tetragonal magnesium antimonate (P-421m, no. 113) was studied in MACE-MPA-0 (machine-learned potential), where its formation energy equals -1.80 eV per atom. Experimentally, MgSb2O6 (P42/mnm) has a formation enthalpy of -1733 kJ/mol (at 298 K, from the Gibbs energy and entropy).
tetragonal lithium zinc antimonide (P4/nmm, no. 129) (+1.5% biaxial strain in the (100) plane) was studied in LAK (remark: doubtful), where its density of states within about 0.2 eV of the Fermi level equals 0.038 states/eV per atom.